Q: What does r²SCAN give for Ag3 Au2 (C2/m, No. 12) (remark: without LO-TO splitting)?
A: The highest zone-center phonon is 147 cm⁻¹.

Q: What does MACE-MPA-0 (machine-learned potential) give for Be1 Mg4 Se3 Te2 (Imm2, No. 44) (remark: without LO-TO splitting)?
A: The highest zone-center phonon is 463 cm⁻¹.

Q: What does rVV10 give for Cd1 O4 Sn3 (Amm2, No. 38) ((001) in-plane biaxial strain of +2%, no out-of-plane cell relaxation) (remark: without LO-TO splitting)?
A: The highest zone-center phonon is 445 cm⁻¹.

Task: estimate the r2SCAN+D3(BJ) result for S5 Sb4 (P2₁, No. 4) (remark: without LO-TO splitting).
Answer: highest zone-center phonon 354 cm⁻¹

Q: What does GGA-PBEsol give for As1 Ge1 Hg1 P1 (I2₁2₁2₁, No. 24) (remark: without LO-TO splitting)?
A: The highest zone-center phonon is 344 cm⁻¹.

Q: What does GGA-PBEsol give for Au1 S2 Sc1 (R3̄m, No. 166) (remark: without LO-TO splitting)?
A: The highest zone-center phonon is 418 cm⁻¹.

Task: estimate the PET-OMat-S (machine-learned potential) result for Be1 Cl4 Cu2 (I4̄2m, No. 121) (at 16 GPa) (remark: without LO-TO splitting).
Answer: highest zone-center phonon 622 cm⁻¹

Task: estimate the r²SCAN result for SrBiBO4 (C2/m) (on the lattice of BaBiBO4) (remark: without LO-TO splitting).
Answer: highest zone-center phonon 1273 cm⁻¹

Q: What does r²SCAN give for B2 FeSi (biaxially strained by +3% in the (001) plane) (remark: without LO-TO splitting)?
A: The highest zone-center phonon is 301 cm⁻¹.
When unstrained FeSi (cubic B20, P213) is measured, the highest zone-centre phonon is 436 cm⁻¹ (Raman scattering).

Q: What does r²SCAN give for AgAlSnS4 (I-4) (remark: without LO-TO splitting)?
A: The highest zone-center phonon is 447 cm⁻¹.

Q: What does r²SCAN give for Fe1 N1 Sr1 (P4/nmm, No. 129) (remark: without LO-TO splitting)?
A: The highest zone-center phonon is 718 cm⁻¹.

Q: What does PET-OMat-S (machine-learned potential) give for BePb3STe3 (R3m) (remark: without LO-TO splitting)?
A: The highest zone-center phonon is 556 cm⁻¹.

Q: What does rVV10 give for Br2 Ga1 I1 (C2/m, No. 12) (remark: without LO-TO splitting)?
A: The highest zone-center phonon is 156 cm⁻¹.

Q: What does PET-OMAD-S+D3(BJ) (machine-learned potential) give for Au2 S4 Sn1 Zn1 (I4̄2m, No. 121) (fixed Ag₂ZnSnS₄ cell) (remark: without LO-TO splitting)?
A: The highest zone-center phonon is 321 cm⁻¹.

Task: estimate the GGA-PBEsol result for MgCd7SSe7 (P3m1) (-1.5% biaxial strain in the (0001) plane) (remark: without LO-TO splitting).
Answer: highest zone-center phonon 307 cm⁻¹

Q: What does HSE06+D3 give for S2 Sb2 Se1 (R3̄m, No. 166) (biaxially strained by -0.75% in the (0001) plane) (remark: without LO-TO splitting)?
A: The highest zone-center phonon is 299 cm⁻¹.